DFT results

Compound & Space group & Case & Functional & Remark & Result & lab value \\
\hline
orthorhombic Sc2AlN3 & Immm & - & PET-OMat-S (machine-learned potential) & - & volume 10.6 Å³ per atom & - \\
orthorhombic MgCd2S3 & Immm & sheared by +4.5% between the [010] and [001] axes & DFT (r2SCAN) & - & calculated band gap 1.15 eV & - \\
Cs5AgCl4 & I4/mmm & +1.6% uniaxial strain along [001] & hybrid DFT (HSE06) & - & lowest optical phonon at the zone centre (negative if imaginary) 16.88 cm⁻¹ & - \\
tetragonal HfIr2Ga & I4/mmm & -1.6% biaxial strain parallel to (001) & PET-OMat-S (machine-learned potential) & - & lowest optical phonon at the zone centre (negative if imaginary) 113.8 cm⁻¹ & - \\
orthorhombic WNbSiGe & Pmm2 & - & vdW-DF-cx & doubtful: it includes the strain energy of another functional's geometry & formation energy -0.12 eV per atom & - \\
B2NP & P3m1 & +3% biaxial strain in the (10-10) plane, other dimensions held & GFN1-xTB (tight binding) & without LO-TO splitting & highest zone-center phonon frequency 883 cm⁻¹ & - \\
monoclinic Nb2O5 & C2/m & uniaxially strained by +0.8% along [100] & DFT (PBEsol) & - & volume 17.8 Å³ per atom & unstrained Nb2O5 (C2/m): volume = 14.64 Å³/atom (diffraction) \\
tetragonal PdCl4 & I41md & - & DFT (r2SCAN) & - & density of states within about 0.4 eV of the Fermi level 0.707 states/eV per atom; highest zone-centre vibration of the computed cell 357.0 cm⁻¹ & - \\
tetragonal Al5P2As2Sb & I-4m2 & - & DFT-LDA & - & hole mass (harmonic mean over directions) 0.391 m_e & - \\
tetragonal Fe2Ni3Pd & P4/mmm & - & DFT (r2SCAN) & - & bulk modulus 195 GPa & - \\
rhombohedral Mg3CdTeS3 & R3m & uniaxially strained by +0.5% along [11-20] & SCAN+rVV10 & - & calculated band gap 2.01 eV & - \\
tetragonal DyIrSi3 & I4mm & - & DFT (r2SCAN) & - & lowest optical phonon at the zone centre (negative if imaginary) 99.89 cm⁻¹ & - \\